Computed values

Crystal	Symmetry	System	Functional	Remark	Result	experimental value
rock-salt strontium telluride	-	-	r2SCAN meta-GGA	without LO-TO splitting	highest optical phonon frequency at Γ 117 cm^-1	-
InBPAs	P-4m2	-	DFT (PBE)	-	elastic stiffness c44 44.27 GPa; ν_VRH 0.292; calculated Vickers hardness (empirical relation) 6.060 GPa; aggregate compressional wave velocity V_P 5.247 km/s; S-wave velocity of the polycrystalline material 2.845 km/s; θ_D from elastic constants 351.8 K	-
GeSi3O8	C2	-	DFT (PBEsol)	doubtful	average electron effective mass 0.60 m_e	-
BaBrI	-	2D form	DFT (PBEsol)	doubtful	E_vac − E_VBM 7.1 eV	-
rutile tin dioxide	-	-	PBE+D3	-	calculated band gap 1.0 eV	optical gap 3.63 eV (powder, diffuse reflectance)
SrCd2S3	Cmmm	-	DFT (PBEsol)	-	volume per atom 25 Å3/atom	-
ZrSi4C5	P3m1	-	DFT (PBE)	-	average electron effective mass 0.68 m_e	-
Na2V6O13	C2/m	-	r2SCAN meta-GGA	-	largest atomic spin magnetic moment 1.320 μ_B	-